Within r2SCAN meta-GGA, cubic BaF2 in Fm-3m (under 6 GPa) is found to have an atomic volume of 18.3 Å^3/atom. Measurements on BaF2 (Fm-3m) at ambient pressure find a volume of 19.86 Å³/atom (diffraction).
Li in Im-3m (under 2 GPa) was studied in MEAM (force field), where its atomic volume equals 18.8 Å^3/atom. Measurements on Li (Im-3m) at ambient pressure find a volume of 21.61 Å³/atom (293 K, diffraction).
Within PBEsol+D3, GaAlN2 in P4/mmm (+1.2% equibiaxial strain in (001)) is found to have an atomic volume of 9.0 Å^3/atom.
CdTe (-2.4% equibiaxial strain in (001)) was studied in PET-OMAD-S (machine-learned potential), where its atomic volume equals 33.7 Å^3/atom. Measurements on unstrained CdTe (F-43m) find a volume of 34.01 Å³/atom (diffraction).
In3GaSb4 in P-43m was studied in GGA-PBEsol, where its atomic volume equals 33.1 Å^3/atom.
Within DFT-LDA, TiSiC2 in P3m1 (uniaxial strain ε = -1% along [0001]) is found to have an atomic volume of 11.2 Å^3/atom.
TaVMoC2 in R3m was studied in r2SCAN meta-GGA, where its atomic volume equals 11.4 Å^3/atom.
Within r2SCAN meta-GGA, Ta2Si in I4/mcm is found to have an atomic volume of 16.0 Å^3/atom.
Zn3CdTe4 in P-43m was studied in GGA-PBEsol, where its atomic volume equals 29.4 Å^3/atom.
AgAl3 in I4/mmm was studied in PET-OMat-S (machine-learned potential), where its atomic volume equals 17.0 Å^3/atom.
Cu in Fm-3m (at 1.5 GPa) was studied in GGA-PBE, where its atomic volume equals 11.8 Å^3/atom. As measured, Cu (Fm-3m) at ambient pressure has a volume of 11.81 Å³/atom (diffraction).
Within AM05, WC-type NbN (under 1.5 GPa) is found to have an atomic volume of 10.5 Å^3/atom. In experiments on NbN (P-6m2) at ambient pressure, the volume is 10.44 Å³/atom (diffraction).
RhAl3 in Pm-3m was studied in PET-OMat-S (machine-learned potential), where its atomic volume equals 14.5 Å^3/atom.
sulvanite-type Cu3TaTe4 was studied in GGA-PBEsol, where its atomic volume equals 25.2 Å^3/atom.
Within r2SCAN meta-GGA, GaSb (-2% equibiaxial strain in (001)) is found to have an atomic volume of 28.2 Å^3/atom.
Within r2SCAN meta-GGA, IrAl3 in P63/mmc (-4.5% equibiaxial strain in (0001)) is found to have an atomic volume of 14.2 Å^3/atom.